Simulation summary

In the lab, unstrained In2O3 (R-3c) shows a volume of 12.61 Å³/atom (diffraction). According to r2SCAN, indium sesquioxide in C2/m, no. 12 (-3% strain applied along the [100] axis) has a volume per atom of 12.2 Å3/atom.
At the PBEsol level, CsRb3Cl8 in Cm shows a formation energy per atom of -1.41 eV/atom.
At the PBEsol level, Au3 Mg1 Mn2 in P4/mmm, no. 123 (remark: not the ground state) shows a minimum optical phonon frequency ω_min at the Γ point (imaginary modes negative) of 61.08 1/cm.
At the PET-OMat-S (machine-learned potential) level, Au1 In1 Te4 in C2/m, no. 12 ((001) plane strained biaxially by +3%, remaining dimensions unchanged) (remark: without LO-TO splitting) shows an ω_max(Γ) of 176 1/cm.
According to WC, Al9 Cu1 Ru2 in P-3m1, no. 164 has a density of states N(E) averaged over approximately E_F ± 0.4 eV of 0.355 states/eV per atom.
At the r2SCAN level, Ag1 Cd1 Cu1 Ge1 Se4 in I-4, no. 82 shows a lattice parameter a of 5.888 Å, a c of 11.39 Å, a theoretical density of 5.655 g cm⁻³ and an avg. NN distance r_NN of 2.465 Å.
According to r2SCAN, Br1 Cl1 N2 Th2 in P4mm, no. 99 has a theoretical density of 8.143 g cm⁻³, an avg. NN distance r_NN of 2.661 Å, an average nearest-neighbor distance around Cl (CN = 13) of 3.379 Å and an average nearest-neighbor distance around Br (CN = 13) of 3.436 Å.
At the r2SCAN level, Ba1 Hf1 O6 Sc2 in R3, no. 146 (remark: doubtful) shows an electron effective mass of 2.31 m_e.
At the PET-OMat-S (machine-learned potential) level, Ni1 Sn2 in I4/mcm, no. 140 shows a volume per atom of 19.4 Å3/atom.
According to WC, Ag1 Cu2 In1 Sn8 in I4/mmm, no. 139 has a density of states N(E) averaged over approximately E_F ± 0.4 eV of 0.436 states/eV per atom.
In experiments on unstrained VNi2 (Immm), the volume is 11.57 Å³/atom (diffraction). According to MACE-MPA-0 (machine-learned potential), Pt2Mo-type VNi2 in Immm (+0.8% biaxial strain in the (010) plane) has a volume per atom of 11.6 Å3/atom.
At the r2SCAN+rVV10 level, Cs2TeBr4I2 in I4/mmm shows a formation energy per atom of -1.38 eV/atom.
According to TM, MnZn2CoSe4 in P-42m has a magnetization M of 1.00 μB/atom.
At the PBEsol level, Bi1 In2 S3 Se1 Y1 in Pm, no. 6 shows a formation energy per atom of -0.87 eV/atom.
According to LDA, CsYIn2Cl6 in R3 (remark: doubtful: it relaxed to a cell whose proportions differ from the given one's by over 8%) has a computed VBM–CBM gap of 3.12 eV.
At the PBEsol level, TiSiO4 in F-43m (-1.5% biaxial strain in the (001) plane) shows an E_strained − E_unstrained of 2.627 meV atom⁻¹ and an average in-plane stress (tensile positive) of -1.293 GPa.